Simulation summary

With DFT (r2SCAN), we obtain for Cu3FePdO8 in R-3m a magnetization M of 0.0 μB per atom.

With hybrid DFT (HSE06), we obtain for Na2CdO2 in Pccn, No. 56 a theoretical band gap Eg of 2.2 eV.

With DFT (r2SCAN), we obtain for MgNi11 in C2/m a largest local moment of 0.86 Bohr magnetons, a magnetisation μ0M of 0.65 T, an unsigned degree of spin polarisation at EF of 71 % and an energy of the lowest non-ferromagnetic order relative to the ferromagnetic state of 8.1 meV per magnetic atom.

With DFT (r2SCAN), we obtain for LaTl in Cmcm (no spin) a theoretical band gap Eg of 0.0 eV.

Calculations on BaFe3TiO7 in P312, No. 149 with r2SCAN+U yield a calculated density of 4.78 g/cm³.

With r2SCAN+U, we obtain for Mg2FeTcO6 in R3, No. 146 a formation energy from the elements of -2.2 eV atom⁻¹.

With DFT (PBE), we obtain for KFeS2 in C2/c a largest local moment of 2.66 Bohr magnetons, a magnetisation μ0M of 0.00 T and an energy of the lowest non-ferromagnetic order relative to the ferromagnetic state of -387 meV per magnetic atom. Experimentally, it has an ordered moment of 2.43 μB (for Fe).

With hybrid DFT (HSE06), we obtain for LiAuI2 in P-42m, No. 111 a theoretical smallest direct gap of 2.56 eV.

With DFT (r2SCAN), we obtain for CeNi5 in P6/mmm, No. 191 a compression modulus of 162 GPa.

Calculations on CsCaBi in Pnma, No. 62 with DFT (r2SCAN) yield a calculated density of 5.04 g/cm³, an E_compound − E_competing phases of 67 meV per atom and a cohesive energy of the solid of 2.54 eV atom⁻¹.

With G0W0 from r2SCAN, we obtain for Th3Ni3Bi4 in I-43d, No. 220 (start: r²SCAN) a minimum direct band gap Eg (G0W0 on r2SCAN) of 1.19 eV and a difference between the direct and fundamental band gaps (G0W0 from r2SCAN) of 0.16 eV.

Calculations on YbMnGe in Pnma, No. 62 with DFT (r2SCAN) yield a theoretical band gap Eg of 0.0 eV.